DFT results

Measurements on WS2 (R3m) find an electron affinity of 3.62 eV (film, 1 layer, inverse photoemission with UPS). We ran LDA on a two-dimensional structure of 2H-tungsten disulfide (P6_3/mmc) (4 layers) and found that its conduction band minimum below the vacuum level is 4.29 eV.
In the lab, Si3N4 (amorphous) shows an electron affinity of 2 eV. We ran LDA on the (0001) surface of β-Si3N4 (P63/m) (7.3 Å film) and found that its conduction band minimum below the vacuum level is 4.36 eV.
Measurements on the (10-10) surface of GaN (P63mc) find an electron affinity of 4.06 eV ((10-10) face, scanning tunnelling spectroscopy in vacuum). We ran PBEsol on the (10-10) face of wurtzite gallium nitride (P6_3mc) (8.3 Å film) and found that its conduction band minimum below the vacuum level is 4.10 eV.
We ran HSE06@PBE on the (010) surface of PbSnS2 (Amm2) (10.2 Å film) and found that its conduction band minimum below the vacuum level is 3.70 eV.
We ran PBE on the (11-20) face of ZnMgSe2 (R3m) (8.3 Å film) and found that its conduction band minimum below the vacuum level is 3.74 eV.
We ran PBE+D3(BJ) on the (11-20) face of Cd3SSeTe (P3m1) (6.6 Å film) and found that its conduction band minimum below the vacuum level is 4.04 eV.
As measured, Al2O3 (amorphous) has an electron affinity of 3 eV. We ran r2SCAN on the (0001) face of α-alumina (R-3c) (8.7 Å film) and found that its conduction band minimum below the vacuum level is 1.33 eV.
We ran LDA on the (11-20) surface of GaAl2P3 (P3m1) (5.8 Å film) and found that its conduction band minimum below the vacuum level is 5.37 eV.
Experiment gives BN (cubic, F-43m) an electron affinity of -0.3 eV. When a two-dimensional structure of rhombohedral boron nitride (3 layers) is calculated with LDA (remark: doubtful), the conduction band minimum below the vacuum level is 1.77 eV.
We ran RPBE on the (001) face of cadmium oxide (Fm-3m) (4.7 Å film) and found that its conduction band minimum below the vacuum level is 4.68 eV.
When the (100) surface of In2AlSb3 (I-4m2) (9.1 Å film) is calculated with PBE+D3, the conduction band minimum below the vacuum level is 3.87 eV.
We ran HSE06 on a two-dimensional structure of SnSSe (C2/m) (1 layer) and found that its conduction band minimum below the vacuum level is 5.13 eV.
When a two-dimensional structure of ZrHf2Se6 (C2/m) (2 layers) is calculated with HSE06@PBE, the conduction band minimum below the vacuum level is 4.74 eV.
When a sheet of SnMoO5 (P21/m) (1 layer) is calculated with vdW-DF-C09, the conduction band minimum below the vacuum level is 5.83 eV.
When a two-dimensional structure of PtZrS2Se2 (Pm) (1 layer) is calculated with PBE0@PBE (remark: doubtful), the conduction band minimum below the vacuum level is 4.40 eV.
We ran PBE+D3 on the (100) face of Na5Cl3Br2 (C2/m) (9.1 Å film) and found that its conduction band minimum below the vacuum level is 2.00 eV.
We ran PBEsol on the (010) face of Ga4InP5 (Cm) (3.9 Å film) and found that its conduction band minimum below the vacuum level is 3.78 eV.
When the (100) face of anhydrite II (calcium sulfate) (10.5 Å film) is calculated with MS2, the conduction band minimum below the vacuum level is 1.51 eV.
We ran PBEsol on a sheet of Bi2Sb4TeSe8 and found that its conduction band minimum below the vacuum level is 4.97 eV.
We ran PBEsol on the (010) face of Ga4PAsSb2 (Cm) (6.2 Å film) and found that its conduction band minimum below the vacuum level is 4.84 eV.
When a two-dimensional structure of BiSb5Se3Te6 (Cm) (2 layers) is calculated with revPBE+D3(BJ), the conduction band minimum below the vacuum level is 4.26 eV.
We ran PBE+D3 on the (100) face of Sn2CdBeP4 (I-4) (5.7 Å film) and found that its conduction band minimum below the vacuum level is 3.47 eV.
We ran PBE on the (11-20) face of LaCsNF (R3m) (7.7 Å film) and found that its conduction band minimum below the vacuum level is 1.23 eV.
We ran LAK on the (11-20) face of R8 silicon (7.1 Å film, hydrogen-capped) and found that its conduction band minimum below the vacuum level is 3.23 eV.
We ran PW91 on the (010) face of GeSc2Se2Te2 (Imm2) (8.5 Å film) and found that its conduction band minimum below the vacuum level is 4.20 eV.
In the lab, TiO2 (anatase, I41/amd) shows an electron affinity of 3.9 eV. We ran PBEsol on the (110) face of anatase titanium dioxide (4.0 Å film) and found that its conduction band minimum below the vacuum level is 4.16 eV.
When the (010) face of GeSi4C (Cm) (3.6 Å film) is calculated with PBEsol, the conduction band minimum below the vacuum level is 4.32 eV.
When the (010) face of BiZn (Pbca) (7.9 Å film) is calculated with revPBE+D3(BJ), the conduction band minimum below the vacuum level is 3.96 eV.
When the (100) face of GeSc2Te4 (I-4m2) (14.6 Å film) is calculated with HSE06, the conduction band minimum below the vacuum level is 3.92 eV.
When a two-dimensional structure of H2Al2SO3 is calculated with PBEsol (remark: doubtful), the conduction band minimum below the vacuum level is 1.24 eV.
When the (11-20) face of HgCd2S2Se (P3m1) (8.5 Å film) is calculated with PBE, the conduction band minimum below the vacuum level is 4.58 eV.
We ran LDA on the (11-20) face of Ge6SiC (P3m1) (9.5 Å film) and found that its conduction band minimum below the vacuum level is 4.38 eV.